Calculated properties

r2SCAN run on niobium hemicarbide (Nb2C) in Pbcn, #60 finished: bulk modulus B = 248 GPa
HSE06 run on PtGeSe in Pca2_1, #29 finished: calculated minimum vertical gap between the valence and conduction bands = 1.48 eV
HSE06 run on ordered Mg0.8Zn0.2Se in R3m, #160 finished: calculated bandgap energy = 3.02 eV
r2SCAN run on InPd2Te(11-22) surface in P-6m2, #187 finished: vacuum work function = 4.60 eV
HSE06 run on holmium(III) nitride (HoN) in Fm-3m, #225 (remark: 4f levels left out) finished: calculated bandgap energy = 0.89 eV; vs experimental value: HoN (Fm-3m): smallest direct gap 1.48 eV (film, optical spectroscopy)
r2SCANh run on MoBi14O24 in P1, #1 finished: heat of formation = -1.35 eV per atom
Boltzmann equation in r2SCAN+rVV10, with Be's mass set to 24.3 run on chalcopyrite SnBeAs2, temperature: 300, mass of: Be, mass: 24.3 finished: directionally averaged κ_L at 300 K from the r2SCAN phonon BTE with one element's mass altered = 23.42 W/(m·K), r2SCAN Boltzmann-transport lattice thermal conductivity κ_l along the best-conducting direction at 300 K after mass substitution on one element = 24.46 W/(m·K), lattice thermal conductivity along the least conductive direction at 300 K (BTE, r2SCAN, one element's atomic mass modified) = 21.33 W/(m·K), ratio of maximum to minimum directional lattice thermal conductivity at 300 K from the Boltzmann transport equation with r2SCAN and an altered atomic mass for one element = 1.15, direction-averaged κ_L at 300 K without isotope scattering (r2SCAN phonon BTE, modified atomic mass for one element) = 24.67 W/(m·K), mean phonon Γ/ω at 300 K (r2SCAN BTE, atomic mass of one species altered) = 0.37 %
HSE06 run on stannite-type copper magnesium tin sulfide finished: calculated bandgap energy = 1.48 eV; vs experimental value: band gap 1.6 eV